Computed values

Formula & Space group & System & Theory & Remark & Result & lab value \\
\hline
Ni3Bi2Te2 & C2/m & - & r2SCAN meta-GGA & - & average DOS within approximately ±0.2 eV of the Fermi level 0.591 states/eV per atom & - \\
rhombohedral HgSnBi2 & R-3m & - & r2SCAN+rVV10 & - & average DOS within approximately ±0.2 eV of the Fermi level 0.542 states/eV per atom; mean carrier speed at the Fermi energy 10.46 10⁵ m/s & - \\
hexagonal Y3Pt2AgIn3(10-10) surface & P-62m & slab thickness = 20.0 Å & DFT-LDA & doubtful & average DOS within approximately ±0.2 eV of the Fermi level 0.596 states/eV per atom & - \\
tetragonal CuFeSb & P4/nmm & - & HSE06 hybrid DFT & - & average DOS within approximately ±0.2 eV of the Fermi level 0.208 states/eV per atom; degree of spin polarisation around EF 19.27 %; largest atomic spin magnetic moment 2.983 μB & ordered moment 1.5 μB (for Fe, neutron powder diffraction) \\
tetragonal Ti2NbCN2(100) surface & I4mm & slab thickness = 4.6 Å & GGA-PBEsol & doubtful & average DOS within approximately ±0.2 eV of the Fermi level 0.462 states/eV per atom & - \\
RhCo & - & thin film exposing the (110) face, ~9 Å thick ({100} of the parent cubic lattice), outermost Co replaced by Nb & MS-B86bl & - & average DOS within approximately ±0.2 eV of the Fermi level 0.989 states/eV per atom; degree of spin polarisation around EF -14.77 %; largest atomic spin magnetic moment 1.999 μB & - \\
hexagonal ZrNiGa(10-10) surface & P-62m & slab thickness = 11.8 Å & HSE06 hybrid DFT & - & average DOS within approximately ±0.2 eV of the Fermi level 0.452 states/eV per atom & - \\
hexagonal Nb4ZnSnC2(11-20) surface & P-6m2 & slab thickness = 4.8 Å & HSE06 hybrid DFT & - & average DOS within approximately ±0.2 eV of the Fermi level 0.350 states/eV per atom & - \\
tetragonal TaPd2Cu(110) surface & P4/mmm & slab thickness = 10.0 Å & DFT-LDA & - & average DOS within approximately ±0.2 eV of the Fermi level 0.651 states/eV per atom & - \\
rhombohedral Fe3GaAl(10-11) surface & R-3m & slab thickness = 4.2 Å & GGA-PBEsol & - & average DOS within approximately ±0.2 eV of the Fermi level 0.892 states/eV per atom; degree of spin polarisation around EF -38.98 %; largest atomic spin magnetic moment 2.166 μB & - \\
rhombohedral Pt3TeSe5 & R3 & - & r2SCAN+D3(BJ) & - & average DOS within approximately ±0.2 eV of the Fermi level 0.204 states/eV per atom & - \\
monoclinic CoCu3(010) surface & C2/m & slab thickness = 6.1 Å & GGA-PBEsol & - & average DOS within approximately ±0.2 eV of the Fermi level 0.843 states/eV per atom; degree of spin polarisation around EF -60.20 %; largest atomic spin magnetic moment 1.708 μB & - \\
tetragonal La2ScTe2S2(100) surface & I4/mmm & slab thickness = 11.9 Å & MS-PBEl & doubtful & average DOS within approximately ±0.2 eV of the Fermi level 0.443 states/eV per atom & - \\
tetragonal Ru2Al3(101) surface & I4/mmm & slab thickness = 6.0 Å & mTASK & - & average DOS within approximately ±0.2 eV of the Fermi level 0.348 states/eV per atom & - \\
tetragonal Co2Ni(001) surface & I4_1/amd & slab thickness = 20.7 Å & GGA-PBEsol & - & average DOS within approximately ±0.2 eV of the Fermi level 1.095 states/eV per atom; degree of spin polarisation around EF -73.56 %; largest atomic spin magnetic moment 1.909 μB & - \\
tetragonal CaPd4In2(100) surface & P4_2/mnm & slab thickness = 7.8 Å & TASK & doubtful & average DOS within approximately ±0.2 eV of the Fermi level 0.422 states/eV per atom & - \\
BaPd4Ge4 & I4/m & (101) surface, 8.3 Å film & optB86b-vdW & - & average DOS within approximately ±0.2 eV of the Fermi level 0.412 states/eV per atom & - \\
cubic Mg2YAg(110) surface & F-43m & slab thickness = 9.9 Å & HSEsol+SOC & - & average DOS within approximately ±0.2 eV of the Fermi level 0.544 states/eV per atom & - \\
tetragonal Ti4TaN4(100) surface & I4/m & slab thickness = 10.0 Å & r2SCAN meta-GGA & - & average DOS within approximately ±0.2 eV of the Fermi level 0.492 states/eV per atom & - \\
hexagonal ScOsGe(10-10) surface & P-62m & slab thickness = 18.0 Å & HSEsol & - & average DOS within approximately ±0.2 eV of the Fermi level 0.195 states/eV per atom & - \\
Y4Al2O & - & thin film exposing the (100) face, ~11 Å thick, indexed on the ordered crystal's axes, outermost Y replaced by In & r2SCAN meta-GGA & - & average DOS within approximately ±0.2 eV of the Fermi level 0.565 states/eV per atom & - \\
orthorhombic HfNb11(010) surface & Cmmm & slab thickness = 20.9 Å & HSE06 hybrid DFT & - & average DOS within approximately ±0.2 eV of the Fermi level 1.099 states/eV per atom & - \\
tetragonal CaY8(110) surface & I4/mmm & slab thickness = 15.0 Å & r2SCAN+SOC & - & average DOS within approximately ±0.2 eV of the Fermi level 2.092 states/eV per atom & - \\
tetragonal ZrCoGe(100) surface & P4/nmm & slab thickness = 13.3 Å & GGA-PBEsol & - & average DOS within approximately ±0.2 eV of the Fermi level 0.737 states/eV per atom & - \\
Ca2AuGa & Fm-3m & (110) surface, 10.2 Å film & HSE06 hybrid DFT & doubtful & average DOS within approximately ±0.2 eV of the Fermi level 0.531 states/eV per atom & - \\
cubic Cu3Sn(111) surface & Pm-3m & slab thickness = 11.0 Å & MS-B86bl & doubtful & average DOS within approximately ±0.2 eV of the Fermi level 0.340 states/eV per atom & - \\
Y2Pt6Al & - & thin film exposing the (001) face, ~12 Å thick, indexed on the ordered crystal's axes, outermost Pt replaced by Au & GGA-PBEsol & doubtful & average DOS within approximately ±0.2 eV of the Fermi level 0.486 states/eV per atom & - \\
monoclinic TaNi5(100) surface & C2/m & slab thickness = 3.8 Å & HSE06 hybrid DFT & - & average DOS within approximately ±0.2 eV of the Fermi level 0.506 states/eV per atom & - \\
Zr2NbPd & P4/mmm & (110) surface, 9.5 Å film & HSE06 hybrid DFT & - & average DOS within approximately ±0.2 eV of the Fermi level 0.806 states/eV per atom & - \\
tetragonal LaRhNiP2(100) surface & P4/nmm & slab thickness = 6.1 Å & HSE06 hybrid DFT & - & average DOS within approximately ±0.2 eV of the Fermi level 0.236 states/eV per atom & - \\
hexagonal Fe3Pt(10-10) surface & P6_3/mmc & slab thickness = 11.2 Å & r2SCAN meta-GGA & - & average DOS within approximately ±0.2 eV of the Fermi level 0.776 states/eV per atom; degree of spin polarisation around EF -64.62 %; largest atomic spin magnetic moment 3.241 μB & - \\
rhombohedral Sc4Ag2CuAl(11-20) surface & R-3m & slab thickness = 11.8 Å & r2SCAN+D3(BJ)-ATM & - & average DOS within approximately ±0.2 eV of the Fermi level 0.856 states/eV per atom & - \\